DFT results

- MnGeS3 [Cmcm, no. 63]: PBEsol volume per atom 17.0 Å^3/atom
- La2SnN2Se2 [I4/mmm, no. 139]: PBEsol volume per atom 19.4 Å^3/atom
- MnNF [Pmn21, no. 31], at 8 GPa: LDA volume per atom 8.9 Å^3/atom
- KNbO3 [Pm-3m], at 16 GPa: WC volume per atom 11.8 Å^3/atom [experiment: KNbO3 (P4mm) at ambient pressure: volume 12.98 Å³/atom (diffraction)]